Calculated properties

Mn₃O₂S in Cc, no. 9 by GGA-PBE -> density 4.33 g/cm³, cohesive energy 4.62 eV/atom
Li4Br3Cl in R-3m by r2SCANh -> calculated band gap 6.52 eV
PbThF₆ in I4₁/amd, no. 141 by r2SCAN+rVV10 -> calculated band gap 5.63 eV
ZrVF₆ in P6₃/mmc, no. 194 by r2SCAN+U -> largest atomic moment 2.27 μB, magnetisation 0.00 T, lead of parallel spins over the best other order -3 meV per magnetic atom
NiPd₃ in I4/mmm, no. 139 by GGA-PBE -> energy of formation 0.02 eV/atom
PbSnO3 in Pnma by HSE -> calculated band gap 3.11 eV; vs lab value: PbSnO3 (Fd-3m): band gap = 2.8 eV (powder, UV-vis diffuse reflectance)
Li₂AuF₅ in C2/c, no. 15, element: Au by r2SCAN, harmonic -> lowest optical phonon at Γ (negative if imaginary) by r2SCAN -28 cm⁻¹, highest phonon at Γ without the LO shift by r2SCAN 656 cm⁻¹, lowest phonon among the waves that double the cell (negative if imaginary) by r2SCAN -23 cm⁻¹, most imaginary phonon (negative, or 0 if there is none) by r2SCAN -28 cm⁻¹, top of the phonon spectrum by r2SCAN 684 cm⁻¹
KScSe₂ in R-3m, no. 166 by GGA-PBE -> volume 26.6 Å³/atom
epsilon-VO(PO4) in Cc by HSE -> calculated band gap 3.31 eV
CaSiB₂O₆ in C2/c, no. 15 by GGA-PBE -> density 3.67 g/cm³, cohesive energy 6.32 eV/atom
VZn₆ in C2/m, no. 12 by r²SCAN -> largest atomic moment 2.11 μB, magnetisation 0.00 T, size of the spin polarisation at Fermi level 0.0 %
Cs₄KF₅ in I4/m, no. 87 by r²SCAN -> density 4.33 g/cm³, energy above competing phases 17 meV/atom, cohesive energy 3.65 eV/atom